Compound; Space group; Case; Method; Remark; Result; measured
trigonal Co1 Fe1 Ni1; No. 156; -; r2SCAN+rVV10; doubtful: it includes the strain energy of another functional's geometry; formation energy from the elements 0.02 eV per atom; -
(11-20) trigonal Cd1 Mg1 O3 Zn1 surface; No. 156; d_slab = 6.3 Å; LDA; -; conduction band minimum below the vacuum level 4.66 eV; -
monoclinic Ba4 Cs3 I12 Rb1; No. 6; -; PBEsol; -; "calculated density 4.473 g cm⁻³; mean nearest-neighbour (NN) spacing 3.482 Å; lattice parameter a 9.085 Å; lattice parameter b 5.216 Å; unit-cell edge length c 20.03 Å; interaxial angle β in the conventional cell 90.45 degrees"; -
(0001) hcp Tc surface; No. 194; d_slab = 13.2 Å; PBE; -; electron work function 4.64 eV; Tc (P63/mmc): work function 4.88 eV (polycrystal)
(100) tetragonal Co2 Ge2 La1 surface; No. 139; d_slab = 4.0 Å; LDA; -; electron work function 3.98 eV; -
Ga3AlAsP2Sb; Cm; -; B3LYP; doubtful: it includes the strain energy of another functional's geometry; formation energy referenced to the R3m phases of Ga3AlAs3Sb and Ga3AlP3Sb 1.314 meV per atom; -
zincblende MgSe; -; -; PBEsol; -; atomic volume 26.2 Å³ per atom; -
rhombohedral Bi1 Sb1 Se2 Te1; No. 160; -; PBE+D3(BJ); -; calculated energy band gap 0.32 eV; Bi1 Sb1 Se2 Te1 (tetradymite solid solution, R-3m): band gap 0.3 eV (77 K, scanning tunneling spectroscopy)
LiMg6MnO8; P4/mmm; neutral O vacancy (next to 4 Mg and 2 Mn), 32-atom cell, from the pure elements; r2SCAN; doubtful: it includes the strain energy of another functional's geometry; defect formation energy 5.29 eV; -
(010) orthorhombic Pd3 Rb2 Se4 surface; No. 70; d_slab = 11.3 Å; r2SCAN; -; electron work function 4.22 eV; -
SnSi3O8; C2/m; neutral Si vacancy (site 2 of 2), 48-atom cell; vdW-DF-cx; doubtful: the moment doesn't fit the electron count, so bands are partly filled on this k-mesh; "calculated width of the largest electronic gap close to EF 3.201 eV; calculated ε(lowest unoccupied) − ε(highest occupied) 0.000 eV"; -
In3AlGa2P3As3; P31m; neutral In-on-P antisite, 36-atom cell; PBE0; -; largest on-site spin moment 0.250 Bohr magnetons; -